1. NaInUCl₆ (P3̄1c, trigonal): r²SCAN+U volume 32.5 Å³ per atom
2. Sc2RhIr (P4/mmm): DFT-r2SCAN volume 16.6 Å³ per atom
3. C₁₃H₉ClN₂O₂ (P2₁, monoclinic): r²SCAN+rVV10 volume 9.8 Å³ per atom
4. Cs2PtO2 (I4/mmm): r²SCAN+rVV10 volume 26.9 Å³ per atom
5. MnFeZnGa (I4̄m2, tetragonal): DFT-r2SCAN volume 13.1 Å³ per atom
6. Ca3LaCo8P8 (P4/mmm): DFT-r2SCAN volume 14.5 Å³ per atom
7. Rb₂Cu₂PuS₄ (C2/m, monoclinic): DFT-r2SCAN volume 23.6 Å³ per atom
8. C4H6MnO5 (Pna21): r²SCAN+U+rVV10 volume 9.8 Å³ per atom; vs experimental value: volume = 9.87 Å³/atom (293 K, diffraction)
9. LaGaSi (P6₃/mmc, hexagonal): DFT-r2SCAN volume 22.5 Å³ per atom
10. Cd₃AsI₃ (Pm, monoclinic): r²SCAN+rVV10 volume 36.6 Å³ per atom
11. Y₄In₂CN (P3̄m1, trigonal): DFT-r2SCAN volume 22.1 Å³ per atom
12. TaAu₅ (P6̄2m, hexagonal): DFT-r2SCAN volume 17.3 Å³ per atom
13. CrFe (P4/nmm, tetragonal): DFT-r2SCAN volume 12.3 Å³ per atom
14. Ni₃Pb₂Se₂ shandite: DFT-r2SCAN volume 18.9 Å³ per atom; vs experimental value: volume = 18.59 Å³/atom (diffraction)
15. MgZr₂Ta (Cmmm, orthorhombic): DFT-r2SCAN volume 21.6 Å³ per atom
16. C8H12O4S (P21): r²SCAN+rVV10 volume 8.8 Å³ per atom